Computed values

## NbW (I4_1/amd), -1% biaxial strain in the (110) plane
PBE results
lattice parameter a: 6.474 Å
unit cell dimension c: 6.409 Å
ρ: 13.69 g/cm³
nearest-neighbor distance averaged over all atoms: 2.774 Å
shortest Nb–neighbor distance in the first coordination shell: 2.774 Å
largest Nb–ligand distance in the first coordination shell: 2.814 Å

## HfZrMo2N4 (P-6m2), -1% biaxial strain in the (0001) plane
PBE results
lattice parameter a: 2.935 Å
unit cell dimension c: 23.54 Å
ρ: 9.794 g/cm³
nearest-neighbor distance averaged over all atoms: 2.201 Å
shortest Hf–neighbor distance in the first coordination shell: 2.313 Å
largest Hf–ligand distance in the first coordination shell: 2.313 Å

## ordered Hf0.5Zr0.5S2 (P-3m1), +4.5% biaxial strain in the (0001) plane
PBE+D3(BJ) results
lattice parameter a: 3.779 Å
unit cell dimension c: 11.24 Å
ρ: 4.755 g/cm³
nearest-neighbor distance averaged over all atoms: 2.581 Å
shortest Zr–neighbor distance in the first coordination shell: 2.588 Å
largest Zr–ligand distance in the first coordination shell: 2.588 Å

## In3BAs4 (Pm), +3% uniaxial strain along [010]
PBE results
lattice parameter a: 6.775 Å
cell parameter along the b axis: 4.222 Å
unit cell dimension c: 7.133 Å
ρ: 5.331 g/cm³
nearest-neighbor distance averaged over all atoms: 2.398 Å
shortest B–neighbor distance in the first coordination shell: 2.092 Å

## RhCo (P-6m2), +2% biaxial strain in the (0001) plane
PBEsol results
lattice parameter a: 2.672 Å
unit cell dimension c: 4.092 Å
ρ: 10.62 g/cm³
nearest-neighbor distance averaged over all atoms: 2.562 Å
shortest Co–neighbor distance in the first coordination shell: 2.562 Å
largest Co–ligand distance in the first coordination shell: 2.672 Å

## CuTlSn2As4 (I-4), at 3 GPa
PBE results
lattice parameter a: 5.959 Å
unit cell dimension c: 11.87 Å
ρ: 6.341 g/cm³
nearest-neighbor distance averaged over all atoms: 2.476 Å
average nearest-neighbor distance at the 4-coordinate Cu site: 2.370 Å

## ordered Ge0.5Si2.5N4 (Pm), -2.4% biaxial strain in the (001) plane
PBE results
lattice parameter a: 7.530 Å
cell parameter along the b axis: 2.884 Å
unit cell dimension c: 7.800 Å
ρ: 3.637 g/cm³
nearest-neighbor distance averaged over all atoms: 1.734 Å
shortest Ge–neighbor distance in the first coordination shell: 1.799 Å

## Ta2Nb2VN5 (C2/m), at 9 GPa
PBEsol results
lattice parameter a: 10.07 Å
cell parameter along the b axis: 3.022 Å
unit cell dimension c: 7.459 Å
ρ: 11.21 g/cm³
nearest-neighbor distance averaged over all atoms: 2.109 Å
shortest Ta–neighbor distance in the first coordination shell: 2.093 Å

## t-ZrO2
PBE results
lattice parameter a: 3.621 Å
unit cell dimension c: 5.283 Å
ρ: 5.908 g/cm³
nearest-neighbor distance averaged over all atoms: 2.077 Å
shortest O–neighbor distance in the first coordination shell: 2.077 Å
largest O–ligand distance in the first coordination shell: 2.077 Å
expt.: a = 5.11 Å (tetragonal, face-centred fluorite-type cell), density 6.1 g/cm³ (tetragonal, theoretical density)

## vacancy-ordered double perovskite Rb2SnCl6 (Fm-3m)
PBE results
lattice parameter a: 10.42 Å
ρ: 2.947 g/cm³
nearest-neighbor distance averaged over all atoms: 2.742 Å
expt.: a = 10.12 Å (K2PtCl6 type (J11))

## Cs2LiInCl6 (R-3m), -1.6% biaxial strain in the (0001) plane
r²SCAN results
lattice parameter a: 7.219 Å
unit cell dimension c: 36.57 Å
ρ: 3.624 g/cm³
nearest-neighbor distance averaged over all atoms: 2.745 Å
shortest In–neighbor distance in the first coordination shell: 2.522 Å
largest In–ligand distance in the first coordination shell: 2.526 Å
expt.: unstrained Cs2LiInCl6 (R-3m): a = 7.318, c = 36.24 Å (diffraction)

## Sn2Si3C4Ge (P3m1), -0.75% biaxial strain in the (0001) plane
rev-vdW-DF2 results
lattice parameter a: 3.144 Å
unit cell dimension c: 16.82 Å
ρ: 5.101 g/cm³
nearest-neighbor distance averaged over all atoms: 2.038 Å
shortest Si–neighbor distance in the first coordination shell: 1.856 Å
largest Si–ligand distance in the first coordination shell: 1.919 Å

## GeSi2 (C2/m)
r²SCAN results
lattice parameter a: 16.99 Å
cell parameter along the b axis: 3.899 Å
unit cell dimension c: 7.799 Å
ρ: 3.402 g/cm³
nearest-neighbor distance averaged over all atoms: 2.374 Å
cell angle beta (conventional cell): 103.3 deg

## GePbCSn (P3m1), at 4 GPa
rev-vdW-DF2 results
lattice parameter a: 3.549 Å
unit cell dimension c: 15.85 Å
ρ: 7.886 g/cm³
nearest-neighbor distance averaged over all atoms: 2.418 Å
shortest C–neighbor distance in the first coordination shell: 2.127 Å
largest C–ligand distance in the first coordination shell: 2.247 Å

## BaCaTi2O6 (Amm2), -1% biaxial strain in the (001) plane
r²SCAN results
lattice parameter a: 7.740 Å
cell parameter along the b axis: 5.522 Å
unit cell dimension c: 5.654 Å
ρ: 5.073 g/cm³
nearest-neighbor distance averaged over all atoms: 2.034 Å
shortest Ba–neighbor distance in the first coordination shell: 2.762 Å

## Ge2BiSbTe5 (P1)
PBEsol results
lattice parameter a: 6.097 Å
cell parameter along the b axis: 7.357 Å
unit cell dimension c: 7.360 Å
ρ: 6.677 g/cm³
nearest-neighbor distance averaged over all atoms: 2.856 Å

## TaMo2ReS8 (P2/m), at 4.5 GPa
r2SCAN+D3(BJ) results
lattice parameter a: 5.489 Å
cell parameter along the b axis: 3.178 Å
unit cell dimension c: 11.70 Å
ρ: 6.717 g/cm³
nearest-neighbor distance averaged over all atoms: 2.403 Å
shortest S–neighbor distance in the first coordination shell: 2.391 Å

## In3AlNSb3 (Pmm2), +1% biaxial strain in the (001) plane
PBE results
lattice parameter a: 4.347 Å
cell parameter along the b axis: 4.400 Å
unit cell dimension c: 12.12 Å
ρ: 5.375 g/cm³
nearest-neighbor distance averaged over all atoms: 2.595 Å
shortest In–neighbor distance in the first coordination shell: 2.372 Å

## CoRu3Si4 (Pm), at 2 GPa
PBE results
lattice parameter a: 5.673 Å
cell parameter along the b axis: 2.945 Å
unit cell dimension c: 6.273 Å
ρ: 7.518 g/cm³
nearest-neighbor distance averaged over all atoms: 2.392 Å
shortest Si–neighbor distance in the first coordination shell: 2.344 Å

## WSiC2 (Cm), -1.6% biaxial strain in the (001) plane
r²SCAN results
lattice parameter a: 14.12 Å
cell parameter along the b axis: 3.061 Å
unit cell dimension c: 6.456 Å
ρ: 8.623 g/cm³
nearest-neighbor distance averaged over all atoms: 1.894 Å
shortest Si–neighbor distance in the first coordination shell: 1.830 Å

## Fe7Ni (P-6m2), -1% uniaxial strain along [0001]
PBEsol results
lattice parameter a: 2.436 Å
unit cell dimension c: 15.38 Å
ρ: 9.450 g/cm³
nearest-neighbor distance averaged over all atoms: 2.368 Å
shortest Fe–neighbor distance in the first coordination shell: 2.352 Å
largest Fe–ligand distance in the first coordination shell: 2.439 Å

## tetradymite-type Sb2SeTe2, +0.75% biaxial strain in the (0001) plane
PBE+D3(BJ) results
lattice parameter a: 4.219 Å
unit cell dimension c: 29.06 Å
ρ: 6.423 g/cm³
nearest-neighbor distance averaged over all atoms: 2.994 Å
shortest Sb–neighbor distance in the first coordination shell: 2.992 Å
largest Sb–ligand distance in the first coordination shell: 3.000 Å
expt.: unstrained Sb2SeTe2 (tetradymite type, R-3m): a = 4.188, c = 29.937 Å

## Eu2Fe15Ga2B3 (R-3m)
PBE+U results
lattice parameter a: 8.833 Å
unit cell dimension c: 12.58 Å

## Mo5B2Si (I4/mcm), +2.4% biaxial strain in the (001) plane
r²SCAN results
lattice parameter a: 6.166 Å
unit cell dimension c: 10.85 Å
ρ: 8.522 g/cm³
nearest-neighbor distance averaged over all atoms: 2.350 Å
shortest B–neighbor distance in the first coordination shell: 2.197 Å
largest B–ligand distance in the first coordination shell: 2.434 Å
expt.: unstrained Mo5B2Si (D81, I4/mcm): a = 6.013, c = 11.03 Å; unstrained Mo5B2Si (T2, I4/mcm): density 8.81 g/cm³

## orthorhombic NiSi (Pnma), +1.2% uniaxial strain along [001]
PBE results
lattice parameter a: 5.192 Å
cell parameter along the b axis: 3.325 Å
unit cell dimension c: 5.686 Å
ρ: 5.872 g/cm³
nearest-neighbor distance averaged over all atoms: 2.289 Å
shortest Ni–neighbor distance in the first coordination shell: 2.289 Å
expt.: NiSi (orthorhombic Pnma): a = 5.178, b = 3.331 Å (Pnma setting, powder XRD, on the paper's own axes); unstrained NiSi (B31 (MnP type), Pnma): density 5.86 g/cm³

## baddeleyite-type HfO2, -2% uniaxial strain along [010]
PBE results
lattice parameter a: 5.202 Å
cell parameter along the b axis: 5.104 Å
unit cell dimension c: 5.393 Å
ρ: 9.912 g/cm³
nearest-neighbor distance averaged over all atoms: 2.077 Å
shortest O–neighbor distance in the first coordination shell: 2.042 Å
expt.: HfO2 (P21/c): a = 5.117, b = 5.175, c = 5.291 Å (on the paper's own axes); unstrained HfO2 (monoclinic, baddeleyite type, P21/c): density 10.108 g/cm³ (298 K, X-ray density)

## HgCd3S2Se2 (P3m1), +3% biaxial strain in the (0001) plane
PBEsol results
lattice parameter a: 4.353 Å
unit cell dimension c: 13.41 Å
ρ: 5.734 g/cm³
nearest-neighbor distance averaged over all atoms: 2.595 Å
shortest Hg–neighbor distance in the first coordination shell: 2.571 Å
largest Hg–ligand distance in the first coordination shell: 2.606 Å

## ordered Sn0.5Ge2.5N4 (R-3m), -1.6% biaxial strain in the (11-20) plane
r²SCAN results
lattice parameter a: 5.843 Å
unit cell dimension c: 14.36 Å
ρ: 6.885 g/cm³
nearest-neighbor distance averaged over all atoms: 1.922 Å
shortest Ge–neighbor distance in the first coordination shell: 1.865 Å
largest Ge–ligand distance in the first coordination shell: 2.030 Å

## Na2Ti2Sb2O (I4/mmm), +2.4% biaxial strain in the (110) plane
PBE results
lattice parameter a: 4.164 Å
unit cell dimension c: 17.26 Å
ρ: 4.456 g/cm³
nearest-neighbor distance averaged over all atoms: 2.609 Å
shortest Sb–neighbor distance in the first coordination shell: 2.917 Å
largest Sb–ligand distance in the first coordination shell: 3.633 Å
expt.: unstrained Na2Ti2Sb2O (anti-K2NiF4 type, I4/mmm): a = 4.16, c = 16.558 Å (150 K, powder neutron diffraction)

## Ga-II (I-43d), +1% biaxial strain in the (111) plane
r²SCAN results
lattice parameter a: 5.987 Å
ρ: 6.478 g/cm³
nearest-neighbor distance averaged over all atoms: 2.779 Å
shortest Ga–neighbor distance in the first coordination shell: 2.779 Å
largest Ga–ligand distance in the first coordination shell: 2.824 Å
out-of-plane strain normal to (111): -1.630 %
expt.: unstrained Ga (orthorhombic, Cmce): density 5905 kg/m³, or 5.905 g/cm³

## cubic Laves phase ThIr2
r²SCAN results
lattice parameter a: 7.675 Å
ρ: 18.11 g/cm³
nearest-neighbor distance averaged over all atoms: 2.870 Å
expt.: a = 7.664 Å (C15)

## Sr3CoSb2O9 (Immm)
PBE+U results
lattice parameter a: 5.698 Å
cell parameter along the b axis: 8.181 Å
unit cell dimension c: 17.12 Å